Simulation summary

## La$_{8}$As$_{5}$S$_{3}$ (R$\bar{3}$m), neutral native La interstitial, 32-atom host supercell
r²SCAN results
electronic density of states near the Fermi level (within about 0.4 eV): 0.403 states/eV per atom

## ScCoAl$_{5}$ (P4/mmm), neutral antisite Al on the Sc sublattice, 28-atom host supercell
PBEsol results
electronic density of states near the Fermi level (within about 0.4 eV): 0.396 states/eV per atom

## 2H-WS$_{2}$, ultrathin sheet, 4-layer-thick film
r²SCAN+D3(BJ) results
ionization potential: 5.29 eV
measured: WS2 (R3m): ionisation energy 5.74 eV (film, 1 layer)

## VWRh6 (P-6m2), neutral N interstitial, 24-atom cell
HSE12s results
electronic density of states near the Fermi level (within about 0.4 eV): 0.567 states/eV per atom

## CoAg$_{2}$Cu (P3m1)
MACE-MPA-0 (machine-learned potential) results
shear modulus (VRH average): 36.06 GPa
VRH-averaged elastic modulus E: 97.65 GPa
second-order elastic constant C$_{11}$: 180.1 GPa
second-order elastic constant C$_{12}$: 103.5 GPa
second-order elastic constant C$_{13}$: 66.80 GPa
second-order elastic constant C$_{33}$: 174.2 GPa

## Sc$_{2}$Rh$_{4}$ZnSn (R$\bar{3}$m), (10$\bar{1}$0)-oriented surface, slab thickness = 3.8 Å
HSE06 results
remark: doubtful: it includes the strain energy of another functional's geometry
surface energy σ: 1.91 J/m^2

## Sc$_{2}$Ge (P4/nmm)
rev-vdW-DF2 results
electronic density of states near the Fermi level (within about 0.2 eV): 0.796 states/eV per atom

## RuCo$_{3}$Cu$_{4}$Au (Imm2)
PBEsol results
remark: doubtful: the cell and its end members may not have kept one structure
E$_{mix}$ (ref. RuCu$_{4}$Au$_{4}$ and RuCo$_{4}$Cu$_{4}$, both I4/mmm): 37.24 meV atom⁻¹

## Ti$_{2}$CN (P3m1), Hf substituting for Ti (site 6 of 6), 1 out of 24
HSE06 results
substitutional energy: 0.33 eV

## BaPdZn2 (Cmcm), Co substituting for Pd, 1 in 8
r²SCAN results
a: 4.217 angstrom
unit-cell parameter b: 11.61 angstrom
lattice constant c: 7.571 angstrom
average bond length at the dopant site (6 nearest neighbors): 2.480 angstrom
volume change per atom: -1.077 %

## MgCe6Sn (P4/mmm)
r²SCAN results
total magnetic moment per atom: 1.07 μ_B/atom

## Mg$_{2}$Sc$_{3}$Ni$_{2}$ (Cmmm), (110)-oriented surface, slab thickness = 10.8 Å
vdW-DF-cx results
total magnetic moment per atom: 0.00 μ_B/atom

## TaV3N3 (C2/m)
RPA@r²SCAN results
E$_{mix}$ (ref. V$_{4}$N$_{3}$ and Ta$_{4}$N$_{3}$, both I4/mmm): 9.284 meV atom⁻¹

## MgCd$_{4}$O$_{5}$ (I$\bar{4}$)
SevenNet-l3i5 (machine-learned potential) results
shear modulus (VRH average): 23.59 GPa
VRH-averaged elastic modulus E: 65.63 GPa
second-order elastic constant C$_{11}$: 124.8 GPa
second-order elastic constant C$_{12}$: 82.86 GPa
second-order elastic constant C$_{13}$: 93.04 GPa
second-order elastic constant C$_{33}$: 116.0 GPa

## double perovskite LiLa$_{2}$SbO$_{6}$, (010)-oriented surface, slab thickness = 5.7 Å
optPBE-vdW results
remark: doubtful: it includes the strain energy of another functional's geometry
surface energy σ: 1.28 J/m^2

## Mg$_{4}$In$_{5}$Ga, (001) slab, thickness: approx. 14 Å, indexing: ordered cell
HSE06 results
E$_{vac}$ − E$_{F}$: 3.84 eV